First-principles data

| Compound | Space group | System | Theory | Remark | Result | experimental value |
|---|---|---|---|---|---|---|
| La2YBiO4Te2 | Amm2 | - | r2SCAN | - | a-axis lattice constant 5.725 Å; lattice constant b 5.726 Å; lattice parameter c 12.85 Å; density ρ 7.056 g/cm3; average nearest-neighbor distance ⟨d_NN⟩ 2.541 Å; shortest O nearest-neighbour distance 2.263 Å | - |
| Ag3AuCd2O8 | P-1 | - | r2SCAN | - | a-axis lattice constant 5.900 Å; lattice constant b 5.903 Å; lattice parameter c 6.510 Å; density ρ 8.277 g/cm3; average nearest-neighbor distance ⟨d_NN⟩ 2.056 Å; shortest Ag nearest-neighbour distance 2.000 Å | - |
| Mg4PtPd2Ag | R-3m | - | PBEsol | - | calculated energy gap 0.00 eV | - |
| PdCu | Pmmn | at the lattice parameters of PdAg | MS1 | doubtful: the average over energy may be far from the value at the Fermi level itself, and can even change the other way | D(E) averaged from about 0.2 eV below to about 0.2 eV above E_F 0.718 states/eV per atom | - |
| C34H44 | P-1 | at p = 3 GPa | vdW-DF2 | - | calculated E_g (direct) 1.323 eV | - |
| ZnY2SiN4 | I-42m | at the lattice parameters of ZnY2GeN4 | SevenNet-0 (machine-learned potential) | - | Voigt–Reuss–Hill shear modulus 35.44 GPa; Hill-averaged Young's modulus 96.16 GPa; elastic stiffness constant C11 162.7 GPa; elastic stiffness constant C12 93.72 GPa; elastic stiffness constant C13 92.29 GPa; elastic stiffness constant C33 132.0 GPa | - |
| MgIr2Sn2 | Pmmn | - | HSE06 | doubtful: it includes the strain energy of another functional's geometry | enthalpy of formation -0.44 eV per atom | - |
| Sc2InGa2N5 | R3m | at p = 3 GPa | PBEsol | - | calculated E_g (direct) 1.271 eV | - |
| L12 SnNi3 | Pm-3m | - | OFR2 | - | volume per atom 12.4 Å³/atom | volume = 13.03 Å³/atom (diffraction) |
| Cd5HgSTe5 | Pmm2 | - | MACE-MPA-0 (machine-learned potential) | - | enthalpy of formation -0.45 eV per atom | - |
| Sc3Rh2Pt | P4/mmm | under biaxial strain of -2% in the (001) plane | LDA | doubtful: the k-mesh, or the interpolation on it, may be too coarse | D(E) averaged from about 0.2 eV below to about 0.2 eV above E_F 0.427 states/eV per atom; strain energy per atom 10.19 meV/atom; mean in-plane stress σ_∥ (positive = tensile) -4.233 GPa | - |
| hcp Li | - | - | HSE12s | - | bulk modulus B_0 13 GPa | Li (cubic, Im-3m): bulk modulus = 12.13 GPa (298 K) |
| Ta6PdAu | P4/mmm | - | PET-OMAD-S (machine-learned potential) | - | volume per atom 17.2 Å³/atom | - |
| P | P4_2/mnm | - | r2SCAN+D3(BJ) | - | energy relative to the Pa-3 phase -331.8 meV/atom | - |
| Rb2Sn2SbBi | P3m1 | - | r2SCAN | - | enthalpy of formation -0.39 eV per atom | - |
| MnFe2PdCo2 | P4mm | - | PBEsol | doubtful: it relaxed to a cell whose proportions differ from the given one's by over 8% | elastic stiffness constant C13 175.5 GPa; elastic stiffness constant C33 254.0 GPa; elastic stiffness constant C44 122.0 GPa; highest spin magnetic moment among all atomic sites 3.382 Bohr magnetons; ν_VRH 0.310; longitudinal sound speed in the polycrystalline material 5.834 km/s | - |
| ZnMnF6 | P312 | - | PBEsol | - | bulk modulus B_0 70 GPa | - |
| Y3CoTe | P21/m | - | PBEsol | - | frequency of the lowest Γ-point optical mode (negative values denote imaginary frequencies) 64.83 cm^-1 | - |
| BaCu2SnGe | I4mm | under biaxial strain of -1.2% in the (001) plane | MACE-MPA-0 (machine-learned potential) | - | volume per atom 22.4 Å³/atom | - |
| VCu6In | P4/mmm | - | r2SCAN | not the ground state | elastic stiffness constant C13 132.4 GPa; elastic stiffness constant C33 143.8 GPa; elastic stiffness constant C44 87.87 GPa; highest spin magnetic moment among all atomic sites 1.993 Bohr magnetons; ν_VRH 0.371; longitudinal sound speed in the polycrystalline material 4.648 km/s | - |
| La5Sb4As | Immm | - | SevenNet-0 (machine-learned potential) | - | enthalpy of formation -1.33 eV per atom | - |
| Na2IrF6 | P-31m | at p = 10 GPa | r2SCAN | doubtful: the run may have ended in a false, metastable or unconverged electronic or spin state | D(E) averaged from about 0.2 eV below to about 0.2 eV above E_F 0.650 states/eV per atom; spin polarisation in the vicinity of the Fermi level -99.62 %; highest spin magnetic moment among all atomic sites 0.574 Bohr magnetons | - |
| Rb4O8ICl3 | Imm2 | under uniaxial strain of +1% in the [010] direction | r2SCAN | - | a-axis lattice constant 6.422 Å; lattice constant b 15.83 Å; lattice parameter c 6.494 Å; density ρ 3.538 g/cm3; average nearest-neighbor distance ⟨d_NN⟩ 1.974 Å; shortest O nearest-neighbour distance 1.574 Å | - |
| C3H3N7S3 | P-1 | at p = 1.5 GPa | HISS | - | calculated energy gap 1.84 eV | - |
| LiNiO2 | C2/c | - | PBEsol | - | D(E) averaged from about 0.2 eV below to about 0.2 eV above E_F 0.159 states/eV per atom; spin polarisation in the vicinity of the Fermi level 93.38 %; highest spin magnetic moment among all atomic sites 0.708 Bohr magnetons | - |
| PdNb2Te6 | C2/m | -4.5% uniaxial strain along [010], other dimensions held | HSE06 | - | D(E) averaged from about 0.2 eV below to about 0.2 eV above E_F 0.158 states/eV per atom | - |
| NdGeSi | Cmcm | - | PBEsol | - | density ρ 6.278 g/cm3; average nearest-neighbor distance ⟨d_NN⟩ 2.689 Å; a-axis lattice constant 3.963 Å; lattice constant b 17.19 Å; lattice parameter c 3.804 Å; Nd-site bond length averaged over the 10 nearest neighbours 3.088 Å | - |
| LiO2 | Pnnm | - | r2SCAN | - | enthalpy of formation -0.95 eV per atom | - |
| Ba2Cd2Sb2O | I4/mmm | - | N12 | - | enthalpy of formation -0.86 eV per atom | - |
| Bi2Sb2Se3Te3 | P2/m | - | r2SCAN+D4 | doubtful: the gap is so narrow that the bands may be crossed or inverted | calculated energy gap 0.13 eV | - |
| FeCoNi6B4 | Amm2 | - | PBEsol | - | D(E) averaged from about 0.4 eV below to about 0.4 eV above E_F 0.777 states/eV per atom; spin polarisation in the vicinity of the Fermi level -16.65 %; highest spin magnetic moment among all atomic sites 1.659 Bohr magnetons | - |
| ZrPt2Cu | I4/mmm | - | HSE06 | - | calculated energy gap 0.00 eV | - |